Computed values

Q: What does PBE+D3(BJ) give for a two-dimensional (2D) nanosheet of ordered Zr0.5Ti0.5Se1.5Te0.5 (Pm) (2-layer stack) (remark: doubtful)?
A: The density of states within about 0.2 eV of the Fermi energy is 0.252 states/eV per atom.

Task: estimate the PET-OMAD-S (machine-learned potential) result for the (100) surface plane of PbGeSSe (Pmn2_1) (4.0 Å slab).
Answer: surface energy γ 0.3 J m⁻²

Task: estimate the r²SCAN result for the (11-20) surface plane of TiWCP (R3m) (4.7 Å slab).
Answer: surface energy γ 2.0 J m⁻²

Q: What does SCAN give for a nitrogen-on-oxygen substitution (NO) (next to 1 Ge and 2 Sn) in ordered Sn0.5Ge0.5O2 (P2/c) (sublattice concentration 1/16) (remark: doubtful: it includes the strain energy of another functional's geometry)?
A: The ΔE_sub is 4.4 eV.

Task: estimate the r2SCAN+D3(BJ) result for ordered Ga0.5Al0.5P0.25Sb0.75 (Pm).
Answer: calculated occupied-unoccupied gap 0.069 eV

Task: estimate the GGA-PBE result for a neutral beryllium-on-titanium antisite defect (BeTi) (next to 6 Be, 2 Ga and 6 Ti) in Be2GaTi3 (P-3m1) (36-atom cell, chemical potentials of the pure elements) (remark: doubtful: it includes the strain energy of another functional's geometry).
Answer: defect formation energy 0.4 eV

Task: estimate the PET-OMAD-S+D3(BJ) (machine-learned potential) result for ordered Si2.5Ge0.5N4 (I-4).
Answer: mean atomic volume 10 Å³/atom

Task: estimate the r²SCAN result for Zn substituting for Si (site 3 of 4) in TiVSi4 (P21/m) (12.5% Zn).
Answer: density of states within about 0.4 eV of the Fermi energy 0.319 states/eV per atom

Task: estimate the MACE-MPA-0 (machine-learned potential) result for SiO2 (Cc).
Answer: mean atomic volume 16 Å³/atom
Measurements on it find a volume of 14.65 Å³/atom (diffraction).

Q: What does PBE+D3 give for the (110) surface of LiH (Fm-3m) (14.1 Å film)?
A: The calculated E_gap is 3.0 eV.

Task: estimate the r²SCAN result for ordered Hf0.5Zr0.25Ti0.25N (P2/m).
Answer: ΔEf -2.0 eV/atom

Task: estimate the GGA-PBE result for ordered Na0.5K0.5Cl (R-3m).
Answer: cell parameter a 4.253 Å and lattice parameter c 21.08 Å

Q: What does DFT-LDA give for a chlorine-on-sulfur substitution (ClS) (site 1 of 3) in ordered W0.5Mo0.5S1.5Te0.5 (P3m1) (16.7% Cl substitution) (remark: doubtful)?
A: The net spin magnetization integrated over the cell is 0.000 Bohr magnetons and the maximum atom-resolved spin moment is 0.000 Bohr magnetons.

Task: estimate the SevenNet-0+D3(BJ) (machine-learned potential) result for ScAl2GaO6 (R3).
Answer: mean atomic volume 10 Å³/atom

Task: estimate the SevenNet-l3i5 (machine-learned potential) result for Zr2NiZnGe2 (Immm).
Answer: ΔEf -0.7 eV/atom

Task: estimate the SevenNet-l3i5 (machine-learned potential) result for ordered AuAl1.25Ga0.75 (P-43m).
Answer: bulk modulus 87 GPa

Task: estimate the GGA-PBEsol result for TiTaSi2 (P-6m2).
Answer: density of states within about 0.4 eV of the Fermi energy 0.474 states/eV per atom, Voigt–Reuss–Hill shear modulus 65.94 GPa, E_VRH 175.2 GPa, elastic tensor component C11 204.9 GPa, elastic tensor component C12 146.4 GPa and elastic tensor component C13 126.0 GPa

Q: What does r2SCAN+D3(BJ) give for W2HfMoS4Se4 (Pm) (remark: doubtful)?
A: The density of states within about 0.4 eV of the Fermi energy is 0.290 states/eV per atom.

Task: estimate the GGA-PBE result for the (010) surface plane of VGeSn (Fdd2) (4.5 Å slab).
Answer: density of states within about 0.2 eV of the Fermi energy 0.780 states/eV per atom and maximum atom-resolved spin moment 0.003 Bohr magnetons

Q: What does MACE-MPA-0 (machine-learned potential) give for NaAuCu2Hg2I8 (F222)?
A: The highest Γ-point phonon frequency of the simulation cell is 172.6 cm⁻¹ and the ΔH_mix relative to AuCuHgI4 (P222) and NaCuHgI4 (P222) is 2.984 meV/atom.

Q: What does PET-OMat-S (machine-learned potential) give for a neutral Al vacancy in In2AlNSb2 (P3m1) (24-atom cell, from the pure elements)?
A: The defect formation energy is 2.8 eV.

Task: estimate the revTPSS result for Ti3Co2NiSi2Ge (Pm).
Answer: density of states within about 0.4 eV of the Fermi energy 0.774 states/eV per atom

Q: What does GGA-PBEsol give for the (100) surface of VMoCo2Si2 (Pmn21) (7.1 Å film)?
A: The electron work function is 4.8 eV.

Q: What does GGA-PBEsol give for ordered Mg0.75Zn0.25GeO3 (C2)?
A: The electron effective mass m* is 0.33 m_0.